Computed values

- AuIn2Sn2 intermetallic (C2/c), +3.6% [001] uniaxial strain: GGA-PBE density of states within about 0.2 eV of the Fermi level 0.495 states/eV per atom, uniaxial stress, positive in tension 1.301 GPa
- NiCuAl2 intermetallic (P4/mmm): PBE+D2 density of states within about 0.2 eV of the Fermi level 0.228 states/eV per atom, mean Fermi velocity 9.225 10⁵ m/s
- Ge3Si3VW2 (Cm), -1.5% biaxial strain parallel to (001): SCAN density of states within about 0.2 eV of the Fermi level 0.308 states/eV per atom
- CN2Nb3 (P-3m1), +1.2% biaxial strain parallel to (0001): GGA-PBE density of states within about 0.2 eV of the Fermi level 0.469 states/eV per atom
- lanthanum palladium silicide (LaPd2Si3) (P6/mmm): GGA-PBE (remark: doubtful) density of states within about 0.2 eV of the Fermi level 0.433 states/eV per atom
- cobalt platinum silicide (CoPt3Si4) (Pm), +1% biaxial strain parallel to (001): AM05 density of states within about 0.2 eV of the Fermi level 0.277 states/eV per atom
- AsPTaV (Imm2): r²SCAN density of states within about 0.2 eV of the Fermi level 0.335 states/eV per atom, mean Fermi velocity 2.649 10⁵ m/s
- tungsten molybdenum nitride (WMoN2) (P-3m1): SCAN density of states within about 0.2 eV of the Fermi level 0.425 states/eV per atom, mean Fermi velocity 7.558 10⁵ m/s
- Co (I4/mmm): r²SCAN (remark: doubtful: it relaxed to a cell whose proportions differ from the given one's by over 8%) density of states within about 0.2 eV of the Fermi level 0.936 states/eV per atom, mean Fermi velocity 5.002 10⁵ m/s, spin polarisation near the Fermi level -71.74 %, largest spin moment on one atom 2.069 μB [observed: Co (P63/mmc): ordered moment = 1.71 μB (powder, for Co)]
- CuZnCl4 (P-4m2), -2.25% biaxial strain in the (001) plane, other dimensions held: PBE+D3(BJ) density of states within about 0.2 eV of the Fermi level 0.605 states/eV per atom, spin polarisation near the Fermi level -39.09 %, largest spin moment on one atom 0.417 μB, energy relative to the unstrained cell 4.443 meV/atom, mean in-plane stress, positive in tension -1.211 GPa
- hafnium molybdenum nitride (HfMoN2) (P-6m2): GGA-PBE density of states within about 0.2 eV of the Fermi level 0.278 states/eV per atom, mean Fermi velocity 2.327 10⁵ m/s
- copper tin oxide (CuSnO2) (P4mm), under biaxial strain of +1% in the (001) plane, other dimensions fixed: rev-vdW-DF2 density of states within about 0.2 eV of the Fermi level 0.412 states/eV per atom, mean Fermi velocity 3.278 10⁵ m/s, energy relative to the unstrained cell 2.180 meV/atom, mean in-plane stress, positive in tension 2.184 GPa
- Ru2Rh intermetallic (C2/c), +1.2% [001] uniaxial strain: r²SCAN density of states within about 0.2 eV of the Fermi level 0.857 states/eV per atom, energy relative to the unstrained cell 2.201 meV/atom, uniaxial stress, positive in tension 4.611 GPa
- CsCl-type MgSc, +1.6% [110] uniaxial strain: GGA-PBEsol density of states within about 0.2 eV of the Fermi level 1.239 states/eV per atom, mean Fermi velocity 3.110 10⁵ m/s, energy relative to the unstrained cell 1.166 meV/atom, uniaxial stress, positive in tension 1.175 GPa
- Co2Pd2GeSi3 (Pm), on the lattice of Co2Ni2GeSi3: GGA-PBEsol density of states within about 0.2 eV of the Fermi level 0.258 states/eV per atom
- tetragonal zirconium trialuminide, P = 10 GPa: GGA-PBEsol density of states within about 0.2 eV of the Fermi level 0.257 states/eV per atom